DFT results

[PET-OMAD-S (machine-learned potential)] (11-20)-oriented SrCuSb surface in P6_3/mmc, 8.9-Å-thick slab: surface energy = 0.85 J m-2
[PBEsol] CuRh2N2Cl2 in R3m, neutral Rh-on-Cu antisite defect (Rh_Cu) (3-fold site), vs. pure elements, 28 atoms/cell: formation enthalpy = 0.30 eV
[SevenNet-0+D3(BJ) (machine-learned potential)] Sb4SeS3I4 in Pm: E_f = -0.54 eV/atom
[PBEsol] Hf2Zr3N5 in C2/m: volume per atom = 11.6 Å³/atom
[PET-MAD-S 1.6+D3(BJ) (machine-learned potential)] CaMg3F8 in Immm: MgF2–CaF2 mixing energy (P42/mnm endmembers as reference) = 34.31 meV atom⁻¹
[PBE] Cs2PtCl6 in Fm-3m, neutral vacancy on the Pt sublattice (V_Pt), 36 atoms per supercell: theoretical widest DOS gap near the Fermi level E_F = 0.637 eV, theoretical E_LUMO − E_HOMO = 0.596 eV [measured: undoped Cs2PtCl6 (Fm-3m): optical gap 2.16 eV (powder)]
[PBEsol] SrCaCd4Sb4 in C2/m: lattice constant a = 17.24 Å, unit-cell edge length b = 4.674 Å, c lattice constant = 8.080 Å, mass density = 6.147 g/cm^3, average nearest-neighbor distance = 2.934 Å, β (conventional cell) = 117.9 °
[PBE] (010)-oriented PtZnGa8 surface in C222, 17.3-Å-thick slab: surface energy = 0.58 J m-2
[PBE+D3(BJ)] InS in P-6m2, isolated sheet, 2 layers thick: IP = 6.10 eV
[PET-OMAD-S (machine-learned potential)] (110)-oriented rock salt SnSe surface in Fm-3m, 14.7-Å-thick slab: surface energy = 0.42 J m-2
[PBEsol] InGaPSb in P3m1, Si substituting for P (next to 1 Ga and 3 In), 1 in 8: lattice constant a = 4.201 Å, c lattice constant = 14.11 Å, mean distance between the dopant and its 4 nearest neighbours = 2.494 Å, relative change in volume per atom = -0.036 %
[PBEsol] HfWO4 in Cmmm: lattice constant a = 6.772 Å, unit-cell edge length b = 6.943 Å, c lattice constant = 3.024 Å, mass density = 9.957 g/cm^3, average nearest-neighbor distance = 2.025 Å, minimum nearest-neighbour distance = 1.997 Å